| formula | symmetry | functional | result | expt. |
|---|---|---|---|---|
| Mn2Ca4As2Te3 | #164 | r2SCAN | ρ 4.43 g/cm³; energy relative to the most stable decomposition products 20 meV atom⁻¹; cohesive energy Ec 3.93 eV atom⁻¹ | - |
| aluminum iodide (AlI3) | #14 | r2SCAN+D4 | volume 42.5 Å³ per atom | volume = 41.17 Å³/atom (diffraction) |